Within hybrid DFT (HSE06), Ruddlesden-Popper Ba2PbO4 in I4/mmm is found to have a calculated band gap Eg of 2.4 eV. In experiments on it, the band gap is 1.7 eV (tetragonal, powder).

chalcopyrite BeSiSb2 in I-42d was studied in HSE06+D3, where its calculated band gap Eg equals 0.8 eV.

Within hybrid DFT (HSE06), SbB3N3Cl3 in P21 is found to have a calculated band gap Eg of 3.5 eV.

Within hybrid DFT (HSE06), lutetium tungsten oxide (Lu₂WO₆) in P2/c is found to have a calculated band gap Eg of 4.7 eV.

potassium iridium oxide (K₂₄Ir₈O₃₃) in Fmm2 was studied in r2SCANh, where its calculated band gap Eg equals 1.3 eV.

rubidium magnesium sulfide (Rb₂MgS₂) in Ibam was studied in hybrid DFT (HSE06), where its calculated band gap Eg equals 3.8 eV.

Zn₈AuSb₁₆F₆₃ in Cm was studied in hybrid DFT (HSE06), where its calculated band gap Eg equals 3.0 eV.

La3Ga3Mo2O12 in Ia-3d was studied in hybrid DFT (HSE06), where its calculated band gap Eg equals 2.3 eV.

In₅Os(BO₃)₆ in P321 was studied in hybrid DFT (HSE06), where its calculated band gap Eg equals 2.2 eV.

Within DD-r2SCANH with spin-orbit coupling, magnesium tin selenide (Mg₂SnSe₃) in C2/c is found to have a calculated band gap Eg of 1.3 eV.

K4BeP2 in R-3m was studied in hybrid DFT (HSE06), where its calculated band gap Eg equals 1.8 eV.

Within hybrid DFT (HSE06), Rb2Os2O9 in P1 is found to have a calculated band gap Eg of 2.8 eV.

Within r2SCANh, LiGdMg₂Mo₆O₁₆ in P3m1 is found to have a calculated band gap Eg of 2.4 eV.

Within DFT (r2SCAN), cesium bismuth tantalum oxide (Cs₃Bi₂Ta₃O₁₂) in R-3m is found to have a calculated band gap Eg of 3.4 eV.

ordered Mg₀.₅Cd₀.₅Te in P-4m2 was studied in hybrid DFT (HSE06), where its calculated band gap Eg equals 2.4 eV.

ordered Cs₀.₅K₀.₅Si in P23 was studied in hybrid DFT (HSE06), where its calculated band gap Eg equals 1.8 eV.

KBa₃SbTe₂ in Cc was studied in hybrid DFT (HSE06), where its calculated band gap Eg equals 2.2 eV.

CdTeO₄ (cadmium tellurate) in Pbcn was studied in DFT (r2SCAN), where its calculated band gap Eg equals 1.7 eV.

lead titanium oxide (PbTi₂O₆) in C2/m was studied in hybrid DFT (HSE06), where its calculated band gap Eg equals 2.4 eV.

NiB (nickel monoboride) in P6₃/mmc was studied in DFT (PBEsol), where its calculated band gap Eg equals 0.0 eV. In the lab, NiB (Cmcm) shows a band gap of 0 eV (metallic, no gap).

Within r2SCAN+rVV10, Rb₆SbTe₅O₁₁F₇ in P-1 is found to have a calculated band gap Eg of 4.0 eV.

LiGeSi₃As₄ in Pbam was studied in r2SCAN+rVV10, where its calculated band gap Eg equals 0.9 eV.

Within hybrid DFT (HSE06), bismuth chromium oxide (Bi₂Cr₅O₁₈) in P1 is found to have a calculated band gap Eg of 2.9 eV.

Within hybrid DFT (HSE06), Heusler alloy Ru₂TiGe is found to have a calculated band gap Eg of 0.7 eV.

Within hybrid DFT (HSE06), InSb3S6 in Cmc21 is found to have a calculated band gap Eg of 2.0 eV.

Within hybrid DFT (HSE06), Ag₂HgGeTeS₃ in Cm is found to have a calculated band gap Eg of 0.8 eV.

Within r2SCANh, Ca2Be13N10 in C2 is found to have a calculated band gap Eg of 3.5 eV.

ordered K₀.₇₅Li₀.₂₅Si in P2₁3 was studied in hybrid DFT (HSE06), where its calculated band gap Eg equals 2.2 eV.

SrSi4O9 in P21 was studied in PBE0, where its calculated band gap Eg equals 7.3 eV.

Within DFT (r2SCAN), Ni3TeO6 in Ia-3 is found to have a calculated band gap Eg of 1.5 eV. Experimentally, Ni3TeO6 (R3) has an optical gap of 2.6 eV (roughly, the onset of strong interband transitions, at 4.2 and 300 K, from optical transmittance, on a single crystal).

indium thorium nitride (InTh₂N₃) in P3m1 was studied in hybrid DFT (HSE06), where its calculated band gap Eg equals 1.6 eV.

Within evGW0, Bi8In3IrTa4O28 in P1 is found to have a calculated band gap Eg of 2.6 eV.